DFT results

formula	space group	case	method	remark	result	experiment
C12H8N2O4	P-1	at 4 GPa	HSE06+D3	-	a-axis lattice constant 3.416 Å; lattice constant b 6.015 Å; cell length c 10.52 Å; crystallographic density Dx 1.920 g/cm^3; average nearest-neighbor distance 1.157 Å; minimum first-shell distance around N 1.319 Å	C12H8N2O4 (P-1): a = 3.738, b = 6.393, c = 10.779 Å (single crystal, 298 K, single-crystal X-ray diffraction, on the paper's own axes)
ErLi2Au3	P4/mmm	on the lattice of LaLi2Au3	MS-B86bl	doubtful: the cell isn't fully relaxed	mean density of states in a window of roughly ±0.2 eV centred on EF 1.025 states/eV per atom; spin polarisation in the vicinity of the Fermi level -69.23 %; maximum local spin moment 2.486 μB	-
wurtzite CdSe	-	-	HSE06+D3(BJ)	-	theoretical min. direct gap 1.666 eV; relative energy E_rel vs. the NiAs-type polymorph -84.09 meV atom⁻¹	band gap 1.73 eV (wurtzite)
Na2CAs2	I4/mmm	-	PET-MAD-S 1.6 (machine-learned potential)	-	lowest ω_opt(Γ) (< 0 if imaginary) 42.94 cm^-1	-
FeCu12In3	P4/mmm	+4.5% uniaxial strain along [100]	PBEsol+DMFT	-	maximum dynamically screened moment of a d shell in the paramagnetic state 2.367 μB; max. instantaneous d moment 2.599 μB	-
KRbSe2O8F2	P1	-1% biaxial strain in the (010) plane	r²SCAN	-	a-axis lattice constant 5.465 Å; lattice constant b 5.926 Å; cell length c 7.541 Å; crystallographic density Dx 3.290 g/cm^3; average nearest-neighbor distance 1.740 Å; minimum first-shell distance around Rb 2.813 Å	-
La2PdAs2	P63/mmc	-	r²SCAN	-	a-axis lattice constant 4.399 Å; cell length c 15.15 Å; crystallographic density Dx 6.986 g/cm^3; average nearest-neighbor distance 2.880 Å; minimum first-shell distance around La 3.106 Å; longest La–X distance (X = first-shell neighbor) 3.232 Å	-
BaAgAuSiTe3Se	P1	-	GW (G0W0 from PBE)	-	theoretical VBM–CBM gap 0.96 eV	-
MnGeN2	P63/mmc	-	r²SCAN	-	atomic volume 10.7 Å³/atom	-
MgZnMo2O8	P2	-	GGA-PBEsol	-	crystallographic density Dx 5.225 g/cm^3; average nearest-neighbor distance 1.858 Å; a-axis lattice constant 4.682 Å; lattice constant b 5.700 Å; cell length c 4.878 Å; β angle of the conventional unit cell 90.01 deg	-
TaRh6Al5	Cmmm	-	SCAN+rVV10	-	theoretical VBM–CBM gap 0.00 eV	-
FeCo4Cu3	Pmmm	-	EAM (force field)	-	B0 143 GPa	-